Calculated properties

* RuNiCu4 in P4/mmm: r2SCAN phonon-induced electrical resistivity parallel to the basal plane at 300 K 10.26 μΩ cm, phonon-limited resistivity along the c axis at 300 K 27.62 μΩ cm, mean free path of electrons at 300 K 9.720 nm
* SrLaCu2P2 in No. 164, at the lattice parameters of SrLaPt2P2: PBEsol phonon-induced electrical resistivity parallel to the basal plane at 300 K 38.78 μΩ cm, phonon-limited resistivity along the c axis at 300 K 389.6 μΩ cm, electron-phonon mass enhancement parameter λ 0.287, mean free path of electrons at 300 K 5.750 nm
* NbCu in P4/mmm, on the lattice of NbPt: PBEsol phonon-induced electrical resistivity parallel to the basal plane at 300 K 15.32 μΩ cm, phonon-limited resistivity along the c axis at 300 K 33.15 μΩ cm, electron-phonon mass enhancement parameter λ 0.836, mean free path of electrons at 300 K 3.490 nm
* Y3Ir2Zn in P4/mmm, on the lattice of Y3Ir2Au: r2SCAN phonon-induced electrical resistivity parallel to the basal plane at 300 K 15.77 μΩ cm, phonon-limited resistivity along the c axis at 300 K 24.49 μΩ cm, mean free path of electrons at 300 K 12.23 nm
* Ti4C3N in No. 123: r2SCAN phonon-induced electrical resistivity parallel to the basal plane at 300 K 16.07 μΩ cm, phonon-limited resistivity along the c axis at 300 K 15.13 μΩ cm, electron-phonon mass enhancement parameter λ 0.388, mean free path of electrons at 300 K 9.573 nm
* BaSrPd2Zn2 in No. 164: r2SCAN phonon-induced electrical resistivity parallel to the basal plane at 300 K 11.53 μΩ cm, phonon-limited resistivity along the c axis at 300 K 51.10 μΩ cm, electron-phonon mass enhancement parameter λ 0.267, mean free path of electrons at 300 K 12.63 nm
* ordered Ba2Sb0.5P0.5 in No. 123, at the lattice parameters of Ba4AsP: r2SCAN phonon-induced electrical resistivity parallel to the basal plane at 300 K 73.56 μΩ cm, phonon-limited resistivity along the c axis at 300 K 65.64 μΩ cm, electron-phonon mass enhancement parameter λ 0.278, mean free path of electrons at 300 K 6.079 nm
* Pt3Ag2Cu in No. 164: r2SCAN phonon-induced electrical resistivity parallel to the basal plane at 300 K 3.580 μΩ cm, phonon-limited resistivity along the c axis at 300 K 4.856 μΩ cm, electron-phonon mass enhancement parameter λ 0.187, mean free path of electrons at 300 K 26.35 nm
* α-Ti: PBEsol (remark: doubtful) phonon-induced electrical resistivity parallel to the basal plane at 300 K 54.37 μΩ cm, phonon-limited resistivity along the c axis at 300 K 51.60 μΩ cm, electron-phonon mass enhancement parameter λ 0.671, mean free path of electrons at 300 K 2.465 nm [observed: resistivity 46.9 μΩ cm (hcp (α), single crystal, in the basal plane, 300 K), resistivity 48 μΩ cm (single crystal, along c, 273 K), electron–phonon coupling constant 0.38 (empirical, from tunnelling, Tc and specific heat)]
* BaRhIrAl2 in I-4m2: r2SCAN phonon-induced electrical resistivity parallel to the basal plane at 300 K 23.34 μΩ cm, phonon-limited resistivity along the c axis at 300 K 27.14 μΩ cm, electron-phonon mass enhancement parameter λ 0.105, mean free path of electrons at 300 K 31.99 nm
* LaAl in No. 194: r2SCAN phonon-induced electrical resistivity parallel to the basal plane at 300 K 71.01 μΩ cm, phonon-limited resistivity along the c axis at 300 K 57.03 μΩ cm, electron-phonon mass enhancement parameter λ 0.630, mean free path of electrons at 300 K 3.311 nm
* Ba2SrMg in No. 123, at the lattice parameters of Ba2SrZn: r2SCAN phonon-induced electrical resistivity parallel to the basal plane at 300 K 65.77 μΩ cm, phonon-limited resistivity along the c axis at 300 K 110.0 μΩ cm, electron-phonon mass enhancement parameter λ 0.544, mean free path of electrons at 300 K 3.678 nm
* MgB in No. 166: r2SCAN phonon-induced electrical resistivity parallel to the basal plane at 300 K 5.048 μΩ cm, phonon-limited resistivity along the c axis at 300 K 8.357 μΩ cm, electron-phonon mass enhancement parameter λ 0.416, mean free path of electrons at 300 K 28.67 nm
* ordered Hf0.5Ti0.5Ru in No. 123, at the lattice parameters of HfRu2In: PBEsol phonon-induced electrical resistivity parallel to the basal plane at 300 K 7.463 μΩ cm, phonon-limited resistivity along the c axis at 300 K 8.210 μΩ cm, electron-phonon mass enhancement parameter λ 0.152, mean free path of electrons at 300 K 30.41 nm
* RhCu in No. 129: PBEsol phonon-induced electrical resistivity parallel to the basal plane at 300 K 11.99 μΩ cm, phonon-limited resistivity along the c axis at 300 K 14.55 μΩ cm, electron-phonon mass enhancement parameter λ 0.275, mean free path of electrons at 300 K 7.407 nm
* CaLaZn2As2 in No. 164: r2SCAN phonon-induced electrical resistivity parallel to the basal plane at 300 K 90.17 μΩ cm, phonon-limited resistivity along the c axis at 300 K 114.0 μΩ cm, electron-phonon mass enhancement parameter λ 0.748, mean free path of electrons at 300 K 2.457 nm